First-principles data

## Ta$_4$NiIr$_7$ (C2/m), -2% biaxial strain in the (001) plane
r²SCAN+rVV10+SOC results
electronic density of states near the Fermi level (within about 0.4 eV): 0.517 states/eV per atom
energy difference ΔE with respect to the unstrained lattice: 21.66 meV/atom
average in-plane stress (tensile positive): -12.13 GPa

## Hf$_2$SnN (R-3m)
DFT (PBEsol) results
θ$_D$^el: 258.9 K

## YCdIn$_2$ (C2/m)
DFT (r2SCAN) results
calculated E$_g$: 0.00 eV

## BaLaCuS3 (Cmcm)
DFT (r2SCAN) results
electron effective mass: 0.66 m_0

## W$_2$SiC (Imm2)
hybrid DFT (HSE06) results
calculated E$_g$: 0.00 eV

## BN (Fmm2)
hybrid DFT (HSE06) results
calculated E$_g$^dir: 5.892 eV
experiment: BN (hexagonal (layered), P63/mmc): smallest direct gap = 6.42 eV (film, 300 K, photocurrent excitation spectroscopy)

## PtAuNi2Si2 (P3m1)
PET-OMat-S (machine-learned potential) results
average volume per atom: 14.2 Å³/atom

## Ni$_5$In (Cmmm)
hybrid DFT (HSE06) results
remark: doubtful: it relaxed to a cell whose proportions differ from the given one's by over 8%
ΔH$_f$: -0.09 eV per atom

## TiAg$_2$ (P6/mmm)
hybrid DFT (HSE06) results
average volume per atom: 17.1 Å³/atom

## Y$_2$LuCd$_3$ (P-3m1)
WC results
electronic density of states near the Fermi level (within about 0.4 eV): 0.875 states/eV per atom

## Ta2SiP (P4mm), on the lattice of W2SiP
r²SCAN+D3(BJ)-ATM results
calculated E$_g$: 0.00 eV

## Ca2Cu2BiAs (P-6m2)
DFT (PBEsol) results
lowest Γ-point phonon frequency excluding acoustic modes (imaginary reported as negative): -27.41 cm⁻¹

## K2NiF4-type Ba$_2$SnO$_4$
DD-RSH-CAM results
calculated E$_g$^dir: 6.077 eV

## BeZn$_4$S$_4$Se (R3m)
DFT (PBEsol) results
remark: without LO-TO splitting
highest optical phonon frequency at Γ: 582 cm⁻¹

## CaNi$_4$GeP$_2$ (P4/mmm)
AM05 results
ΔH$_f$: -0.67 eV per atom

## hexagonal CdSe, -1.5% uniaxial strain along [11-20]
DFT (r2SCAN) results
remark: without LO-TO splitting
highest optical phonon frequency at Γ: 185 cm⁻¹

## Mg2HgZnS4 (P3m1)
PET-OMat-S (machine-learned potential) results
lowest Γ-point phonon frequency excluding acoustic modes (imaginary reported as negative): 31.92 cm⁻¹
isotropic average of the lattice thermal conductivity tensor at 300 K: 3.583 W m⁻¹ K⁻¹
κ$_L$ (⊥ c, 300 K): 4.550 W m⁻¹ K⁻¹
lattice contribution to the c-axis thermal conductivity at 300 K: 1.649 W m⁻¹ K⁻¹
average lattice thermal conductivity of the isotopically pure crystal at 300 K: 3.663 W m⁻¹ K⁻¹

## Ag2B2TeS2Se (C2)
PET-OMat-S (machine-learned potential) results
average volume per atom: 18.7 Å³/atom

## ZrRuGa (P-62m)
DFT (r2SCAN) results
electronic density of states near the Fermi level (within about 0.2 eV): 0.272 states/eV per atom

## NaBTiO4 (I-4)
hybrid DFT (HSE06) results
calculated E$_g$: 5.85 eV

## cubic perovskite CsMgCl$_3$
hybrid DFT (HSE06) results
average volume per atom: 26.3 Å³/atom

## Cd$_3$PbS$_3$Te (P3m1)
SCAN+rVV10 results
electron effective mass: 0.24 m_0

## BeCu$_2$PbTe$_4$ (I-4)
hybrid DFT (HSE06) results
calculated E$_g$: 0.00 eV

## YGaH$_6$ (R-3m), +2% biaxial strain in the (0001) plane, other dimensions held
HISS results
electronic density of states near the Fermi level (within about 0.2 eV): 0.021 states/eV per atom
energy difference ΔE with respect to the unstrained lattice: 4.041 meV/atom
average in-plane stress (tensile positive): 3.627 GPa

## MgSnAsSb (R3m)
DFT (PBEsol) results
bulk modulus K: 39 GPa

## Ca$_2$Cd$_3$Se$_4$Te (Cm)
DFT (PBEsol) results
ΔH$_f$: -1.02 eV per atom

## HfVSi$_2$C$_4$ (P3m1)
WC results
remark: doubtful: it includes the strain energy of another functional's geometry
ΔH$_f$: -0.04 eV per atom

## Cu$_3$In$_3$SiSe$_8$ (P-4)
hybrid DFT (HSE06) results
ΔH$_f$: -0.57 eV per atom

## ScPtAu (I4mm)
DFT (r2SCAN) results
ΔH$_f$: -0.99 eV per atom

## K$_2$Li$_2$TiSe$_4$ (C2/m)
DFT (PBEsol) results
bulk modulus K: 34 GPa

## Cr$_3$N (P6$_3$22)
hybrid DFT (HSE06) results
remark: without LO-TO splitting
highest optical phonon frequency at Γ: 674 cm⁻¹

## Ba$_2$N$_2$Te (C2/m)
MS-PBEl results
electronic density of states near the Fermi level (within about 0.2 eV): 0.479 states/eV per atom